Simulation summary

HISS run on PdRuTi4 (P4/mmm), (001) in-plane biaxial strain of -2% finished: lowest zone-centre optic mode frequency (negative when imaginary) = 105.6 cm⁻¹
PBEsol run on O5Sc2Sr2 (C2/m), at 2.5 GPa finished: lowest zone-centre optic mode frequency (negative when imaginary) = 118.0 cm⁻¹, mean electronic dielectric constant ε∞ = 4.306, static refractive index n(0) averaged over directions = 2.075
PBEsol run on Al3GaGe2Sc3 (P-62m) finished: lowest zone-centre optic mode frequency (negative when imaginary) = 115.5 cm⁻¹, basal-plane resistivity due to electron-phonon scattering at 300 K = 43.93 micro-ohm cm, ρc (phonon-limited, 300 K) = 60.44 micro-ohm cm, electron-phonon coupling strength λ = 0.334, electronic mean free path at T = 300 K = 4.915 nm
r2SCAN run on rhombohedral BaTiO3 (R3m), +0.8% biaxial strain in the (0001) plane finished: lowest zone-centre optic mode frequency (negative when imaginary) = 161.7 cm⁻¹, average κL at 300 K = 6.870 W m-1 K-1, phonon thermal conductivity perpendicular to the c-axis at 300 K = 7.086 W m-1 K-1, c-axis lattice thermal conductivity at 300 K = 6.439 W m-1 K-1, isotopically pure lattice thermal conductivity κ_pure at 300 K, averaged over x, y and z = 6.897 W m-1 K-1; vs expt.: unstrained BaTiO3 (P4mm): thermal conductivity = 3 W/(m K) (ceramic), thermal conductivity = 3.9 W/(m K) (single crystal, in the basal plane, 295 K, frequency-domain thermoreflectance), thermal conductivity = 2.6 W/(m K) (single crystal, along c, 295 K, frequency-domain thermoreflectance)